Computed values

vdW-DF2 gives alpha-KrF2 (I4/mmm) (at 4 GPa) an electron effective mass of 0.87 m0.
DFT (r2SCAN) gives LuHfIn (P4/nmm) a formation energy of -0.29 eV atom⁻¹.
DFT-PBEsol gives Fr3 Lu2 S6 Y1 (C2/m, monoclinic) a V/N of 27.9 Å^3/atom.
DFT (r2SCAN) gives Ag1 Ba1 Ga3 (I4mm, tetragonal) (shear strain of +2.25% between the [001] and [100] directions) an average distance from each atom to its closest neighbor of 2.825 Å, a shortest Ga–X distance (X in the first shell) of 2.663 Å and a maximum distance from Ga to its first-shell neighbors of 2.717 Å.
SevenNet-l3i5 (machine-learned potential) predicts that La4 Ru1 Zn3 (Pmm2, orthorhombic) has a V/N of 26.7 Å^3/atom.
GW (G0W0@PBE) gives hexagonal BN (uniaxial [1-100] strain of -3.6%, laterally clamped) a calculated minimum direct band gap of 5.319 eV. In experiments on BN (hexagonal (layered), P63/mmc), the smallest direct gap is 6.42 eV (film, 300 K, photocurrent excitation spectroscopy).
DFT (r2SCAN) gives Nb2Pt2S7Te (Pm) (remark: doubtful: it includes the strain energy of another functional's geometry) a formation energy of -0.66 eV atom⁻¹.
mBEEF gives S1 Se5 Si1 Sn2 (P3m1, trigonal) a harmonic average of the effective mass of holes over crystal directions of 0.600 m0.
MACE-MPA-0 (machine-learned potential) predicts that ordered In$_{0.8}$Ga$_{0.2}$Sb$_{0.8}$As$_{0.2}$ (I-4m2, tetragonal) has a V/N of 33.5 Å^3/atom.
AM05 gives perovskite TlMnF$_3$ (uniaxially strained by +1% along [001]) a total magnetic moment per atom of 0.00 Bohr magnetons per atom.
DFT (r2SCAN) gives As2 Ga4 In3 P5 (R3m, rhombohedral) ((0001) plane strained biaxially by +3%) a strain energy per atom of 19.73 meV atom⁻¹ and a mean in-plane stress σ$_∥$ (positive = tensile) of 4.299 GPa.
DFT (r2SCAN) predicts that Al2 Cd1 O4 (P2$_1$/m, monoclinic) ((001) plane strained biaxially by -2%) has an electron effective mass of 0.40 m0.
DFT (r2SCAN) predicts that B2 Fe5 Si1 (I4/mcm, tetragonal) (at 12 GPa) has a near-Fermi-level density of states (DOS, window half-width ≈ 0.4 eV) of 0.585 states/eV per atom, a degree of spin polarisation around E$_F$ of -39.82 % and a largest on-site spin moment of 2.384 Bohr magnetons.
PBEsol+DMFT predicts that C1 Fe2 (I4/mcm, tetragonal) (at 12 GPa) has a largest persistent d-electron local moment in the paramagnet of 0.682 Bohr magnetons, a largest equal-time local magnetic moment of any d shell of 1.870 Bohr magnetons and a quasi-particle mass in units of the bare band mass of 1.929.
DFT-PBEsol gives Ca4 Pd1 Se6 (R-3c, rhombohedral) (remark: doubtful) a Poisson's ratio (Hill) of 0.359, a transverse elastic wave velocity in the polycrystal of 1.622 km/s and a Debye temperature Θ$_D$ from the average sound velocity of 189.0 K.
DFT (r2SCAN) predicts that Li1 S2 (Pa-3, cubic) has a V/N of 18.5 Å^3/atom.